crystal & symmetry & case & expt. & functional & result \\
\hline
tetragonal MnAu$_{9}$Pt$_{2}$ & P4/mmm, No. 123 & - & - & PBEsol & crystallographic density D$_{x}$ 18.70 g/cc; mean nearest-neighbour distance 2.841 Å; unit cell dimension a 4.043 Å; lattice parameter c 12.05 Å; average distance from the Pt site to its 12 nearest neighbors 2.859 Å \\
orthorhombic NaZn$_{2}$AlSe$_{4}$ & Aem2, No. 39 & - & - & PBEsol & crystallographic density D$_{x}$ 4.233 g/cc; mean nearest-neighbour distance 2.446 Å; unit cell dimension a 8.172 Å; cell parameter along the b axis 7.973 Å; lattice parameter c 11.96 Å \\
rhombohedral Ba$_{2}$BiNbO$_{6}$ & R3, No. 146 & - & - & r2SCAN+rVV10 & crystallographic density D$_{x}$ 6.623 g/cc; mean nearest-neighbour distance 2.158 Å; unit cell dimension a 5.980 Å; lattice parameter c 16.33 Å; average distance from the Ba site to its 3 nearest neighbors 2.593 Å \\
orthorhombic Mg$_{2}$Zn$_{5}$O$_{7}$ & Imm2, No. 44 & Imm2-ordered, unlike-pair fraction 48% & - & HSE06 & crystallographic density D$_{x}$ 4.836 g/cc; mean nearest-neighbour distance 1.973 Å; unit cell dimension a 3.241 Å; cell parameter along the b axis 22.64 Å; lattice parameter c 4.561 Å \\
triclinic MgCdGe$_{2}$As$_{4}$ & P1, No. 1 & - & - & HSE06 & crystallographic density D$_{x}$ 4.830 g/cc; mean nearest-neighbour distance 2.488 Å; unit cell dimension a 7.013 Å; cell parameter along the b axis 7.020 Å; lattice parameter c 13.36 Å \\
rhombohedral ZnInSbSe & R3m, No. 160 & - & - & PBEsol & crystallographic density D$_{x}$ 5.494 g/cc; mean nearest-neighbour distance 2.614 Å; unit cell dimension a 4.354 Å; lattice parameter c 21.04 Å; average distance from the Zn site to its 4 nearest neighbors 2.607 Å \\
monoclinic Nb$_{3}$W$_{7}$ & C2/m, No. 12 & - & - & r2SCAN & crystallographic density D$_{x}$ 15.79 g/cc; mean nearest-neighbour distance 2.761 Å; unit cell dimension a 13.59 Å; cell parameter along the b axis 4.535 Å; lattice parameter c 5.551 Å; β angle of the conventional unit cell 105.8 degrees \\
Pb4Te2SSe & Cm & - & - & PBEsol & crystallographic density D$_{x}$ 6.772 g/cc; mean nearest-neighbour distance 2.960 Å; unit cell dimension a 15.87 Å; cell parameter along the b axis 4.794 Å; lattice parameter c 9.787 Å; β angle of the conventional unit cell 128.1 degrees \\
cubic CsPo & Fm$\bar{3}$m, No. 225 & - & - & r2SCAN & crystallographic density D$_{x}$ 4.650 g/cc; mean nearest-neighbour distance 3.937 Å; unit cell dimension a 7.875 Å; minimum distance from Cs to any other atom 3.937 Å \\
monoclinic Li$_{2}$ZnSiO$_{4}$ & C2/m, No. 12 & - & - & r2SCAN & crystallographic density D$_{x}$ 4.270 g/cc; mean nearest-neighbour distance 1.881 Å; unit cell dimension a 9.549 Å; cell parameter along the b axis 2.787 Å; lattice parameter c 5.093 Å; β angle of the conventional unit cell 100.6 degrees \\
Mn6PtAl & Pm-3 & - & - & r2SCAN & crystallographic density D$_{x}$ 7.537 g/cc; mean nearest-neighbour distance 2.540 Å; unit cell dimension a 4.954 Å; average distance from the Mn site to its 14 nearest neighbors 2.878 Å \\
orthorhombic Ba$_{2}$PbAsBi & Cmc2$_{1}$, No. 36 & - & - & r2SCAN & crystallographic density D$_{x}$ 6.497 g/cc; mean nearest-neighbour distance 3.120 Å; unit cell dimension a 4.766 Å; cell parameter along the b axis 20.55 Å; lattice parameter c 7.992 Å; average distance from the Pb site to its 2 nearest neighbors 2.932 Å \\
hexagonal FeB$_{2}$ & P6/mmm, No. 191 & - & a = 3.045, c = 3.035 Å (diffraction) & PBEsol & crystallographic density D$_{x}$ 6.079 g/cc; mean nearest-neighbour distance 1.900 Å; unit cell dimension a 3.034 Å; lattice parameter c 2.655 Å; average distance from the Fe site to its 12 nearest neighbors 2.198 Å \\
triclinic TaMoCo$_{5}$Pt & P1, No. 1 & - & - & PBEsol & crystallographic density D$_{x}$ 13.21 g/cc; mean nearest-neighbour distance 2.484 Å; unit cell dimension a 6.608 Å; cell parameter along the b axis 6.612 Å; lattice parameter c 6.683 Å \\
rhombohedral Mo$_{7}$Rh$_{6}$ & R$\bar{3}$m, No. 166 & - & - & r2SCAN & crystallographic density D$_{x}$ 10.95 g/cc; mean nearest-neighbour distance 2.554 Å; unit cell dimension a 5.057 Å; lattice parameter c 26.49 Å; mean distance between the Mo site and its first-shell neighbors 2.887 Å \\
rhombohedral Au$_{4}$SeS & R$\bar{3}$m, No. 166 & - & - & PBEsol & crystallographic density D$_{x}$ 13.61 g/cc; mean nearest-neighbour distance 2.634 Å; unit cell dimension a 3.409 Å; lattice parameter c 65.39 Å; mean distance between the Au site and its first-shell neighbors 2.693 Å \\
monoclinic Mg$_{2}$Fe$_{2}$Ge$_{2}$N & C2/m, No. 12 & - & - & PBEsol & crystallographic density D$_{x}$ 5.387 g/cc; mean nearest-neighbour distance 2.077 Å; unit cell dimension a 10.38 Å; cell parameter along the b axis 3.753 Å; lattice parameter c 6.437 Å; β angle of the conventional unit cell 128.2 degrees \\
rhombohedral Sb$_{2}$Sc$_{2}$Se$_{3}$Te$_{3}$ & R3m, No. 160 & - & - & rev-vdW-DF2 & crystallographic density D$_{x}$ 5.688 g/cc; mean nearest-neighbour distance 2.846 Å; unit cell dimension a 4.055 Å; lattice parameter c 58.63 Å; average distance from the Sc site to its 6 nearest neighbors 2.799 Å \\
zinc-blende GaSb & - & - & density = 5.62 g/cm³ (zincblende), a = 6.12 Å (zincblende, 293 K) & r2SCAN & crystallographic density D$_{x}$ 5.514 g/cc; mean nearest-neighbour distance 2.656 Å; unit cell dimension a 6.133 Å; average distance from the Ga site to its 4 nearest neighbors 2.656 Å \\
orthorhombic Lu$_{2}$NO & Imma, No. 74 & - & - & r2SCAN & crystallographic density D$_{x}$ 12.10 g/cc; mean nearest-neighbour distance 2.336 Å; unit cell dimension a 6.652 Å; cell parameter along the b axis 9.419 Å; lattice parameter c 6.659 Å \\
rhombohedral CaZnSeTe & R3m, No. 160 & - & - & PBEsol & crystallographic density D$_{x}$ 4.224 g/cc; mean nearest-neighbour distance 2.650 Å; unit cell dimension a 4.278 Å; lattice parameter c 23.22 Å; average distance from the Ca site to its 4 nearest neighbors 2.907 Å \\
monoclinic SiF$_{4}$ & C2/c, No. 15 & - & SiF4 (I-43m): density = 2.18 g/cm³ & HSE06+D3 & crystallographic density D$_{x}$ 2.296 g/cc; mean nearest-neighbour distance 1.564 Å; β angle of the conventional unit cell 116.9 degrees; average distance from the Si site to its 4 nearest neighbors 1.564 Å \\
trigonal Ca$_{3}$ZnTaNbO$_{9}$ & P3m1, No. 156 & - & - & HSE06 & crystallographic density D$_{x}$ 5.269 g/cc; mean nearest-neighbour distance 2.035 Å; unit cell dimension a 5.587 Å; lattice parameter c 7.035 Å; average distance from the Ca site to its 12 nearest neighbors 2.838 Å \\
monoclinic Ga$_{5}$Sb$_{3}$As$_{2}$ & C2, No. 5 & - & - & r2SCAN & crystallographic density D$_{x}$ 5.456 g/cc; mean nearest-neighbour distance 2.522 Å; unit cell dimension a 13.28 Å; cell parameter along the b axis 5.949 Å; lattice parameter c 9.394 Å; β angle of the conventional unit cell 134.9 degrees \\
Y4Sb3Se & Pmm2 & - & - & r2SCAN & crystallographic density D$_{x}$ 5.654 g/cc; mean nearest-neighbour distance 3.074 Å; unit cell dimension a 4.301 Å; cell parameter along the b axis 7.334 Å; lattice parameter c 7.447 Å; average distance from the Y site to its 6 nearest neighbors 3.086 Å \\
tetragonal YIr$_{2}$Ge$_{2}$ & P4/nmm, No. 129 & - & - & r2SCAN & crystallographic density D$_{x}$ 11.59 g/cc; mean nearest-neighbour distance 2.589 Å; unit cell dimension a 4.203 Å; lattice parameter c 10.04 Å; mean distance between the Ir site and its first-shell neighbors 2.468 Å \\
orthorhombic Ge$_{2}$C & C222$_{1}$, No. 20 & - & - & r2SCAN & crystallographic density D$_{x}$ 6.079 g/cc; mean nearest-neighbour distance 2.037 Å; unit cell dimension a 7.415 Å; cell parameter along the b axis 7.711 Å; lattice parameter c 6.011 Å; average distance from the C site to its 4 nearest neighbors 2.049 Å \\
orthorhombic MgAuSn$_{2}$ & Cmcm, No. 63 & - & - & r2SCAN & crystallographic density D$_{x}$ 8.180 g/cc; mean nearest-neighbour distance 2.849 Å; unit cell dimension a 4.182 Å; cell parameter along the b axis 10.34 Å; lattice parameter c 8.615 Å; average distance from the Au site to its 9 nearest neighbors 2.937 Å \\
Nb3SnO8 & P2 & - & - & r2SCAN & crystallographic density D$_{x}$ 5.683 g/cc; mean nearest-neighbour distance 1.948 Å; unit cell dimension a 4.939 Å; cell parameter along the b axis 5.882 Å; lattice parameter c 5.286 Å; β angle of the conventional unit cell 91.33 degrees \\
tetragonal Li & I4/mmm, No. 139 & - & Li (Im-3m): density = 0.534 g/cm³ (at STP) & PBEsol & crystallographic density D$_{x}$ 0.570 g/cc; mean nearest-neighbour distance 2.996 Å; unit cell dimension a 2.996 Å; lattice parameter c 4.502 Å; average distance from the Li site to its 12 nearest neighbors 3.059 Å \\
orthorhombic Ca$_{2}$AlGaN$_{2}$ & Pmma, No. 51 & - & - & r2SCAN & crystallographic density D$_{x}$ 3.546 g/cc; mean nearest-neighbour distance 2.027 Å \\
Ag2HgGeSe2Te2 & P1 & P1 order with 50% unlike pairs & - & PBEsol & crystallographic density D$_{x}$ 6.487 g/cc; mean nearest-neighbour distance 2.544 Å; unit cell dimension a 7.376 Å; cell parameter along the b axis 7.429 Å; lattice parameter c 8.851 Å \\